hexagonal BCNa in P63/mmc
functional: RPA@r2SCAN
formation energy per atom: -0.14 eV per atom

triclinic Ga3S2SeTe3Tl3 in P1, pressurized to 1 GPa
functional: rVV10
lattice parameter along the a axis: 6.359 angstrom
unit cell dimension b: 6.559 angstrom
lattice parameter c: 8.706 angstrom
volumetric mass density: 6.683 g/cm^3
average nearest-neighbour interatomic distance: 2.556 angstrom
minimum first-shell coordination distance d_min of S: 2.284 angstrom

orthorhombic CaSiZn in Imma
functional: SG4
density of states within about 0.2 eV of the Fermi energy: 0.333 states/eV per atom

tetragonal Al3Ru4Ti in P4/mmm
functional: PET-OMat-S (machine-learned potential)
remark: without LO-TO splitting
highest-frequency Γ mode without LO–TO splitting: 336 cm⁻¹

Cs2K2OCl2 in I4/mmm
functional: vdW-DF-C09
formation energy per atom: -2.02 eV per atom

monoclinic Al2Co2Ru in C2/m
functional: GGA-PBEsol
lattice parameter along the a axis: 4.693 angstrom
unit cell dimension b: 2.700 angstrom
lattice parameter c: 9.985 angstrom
volumetric mass density: 7.257 g/cm^3
average nearest-neighbour interatomic distance: 2.480 angstrom
mean Ru–neighbor distance (12 nearest neighbors): 2.646 angstrom

orthorhombic As2Mn in Pnnm
functional: HSE06 hybrid DFT
remark: doubtful
cell volume per atom: 19.8 Å^3/atom

tetragonal CdCuY in I4mm
functional: r2SCAN meta-GGA
density of states within about 0.2 eV of the Fermi energy: 0.602 states/eV per atom
average Fermi velocity: 5.257 10⁵ m/s
Drude ħω_p (rms average over x, y and z): 5.099 eV
intraband plasma frequency ωp (E ∥ ab): 5.162 eV
c-axis Drude plasma frequency: 4.969 eV
product of resistivity and electron mean free path, averaged over directions: 12.03 10⁻¹⁶ Ω m²

monoclinic Ag2LuSe6Sr2Y in Cm
functional: SevenNet-l3i5 (machine-learned potential)
formation energy per atom: -1.49 eV per atom

rhombohedral CdGaInO6Si in R3
functional: WC
remark: doubtful
hole eff. mass (directional harmonic avg.): 2.035 m₀

Cu2CdSnS2TeSe in P1
functional: MACE-MPA-0 (machine-learned potential)
formation energy per atom: -0.35 eV per atom

hcp Cd in P63/mmc, -0.75% uniaxial strain along [11-20]
functional: HSE06 hybrid DFT
cell volume per atom: 21.9 Å^3/atom
measured: unstrained Cd (P63/mmc): volume = 21.59 Å³/atom (diffraction)

tetragonal AuCuPd2 in P4/mmm
functional: HSE06 hybrid DFT
remark: doubtful: it relaxed to a cell whose proportions differ from the given one's by over 8%; without LO-TO splitting
highest-frequency Γ mode without LO–TO splitting: 203 cm⁻¹

ZrSe in P63mc
functional: DFT-LDA
relative total energy (P-6m2 phase taken as zero): 620.2 meV/atom

rhombohedral AsB4PSb2 in R3m, +1% strain along the [11-20] axis, no transverse cell relaxation
functional: HSE06 hybrid DFT
calculated lowest direct bandgap: 1.902 eV
elastic strain energy: 1.347 meV/atom
uniaxial stress (tension positive): 2.792 GPa

monoclinic Be2CdS4Zn in Pc
functional: r2SCAN meta-GGA
me*: 0.31 m₀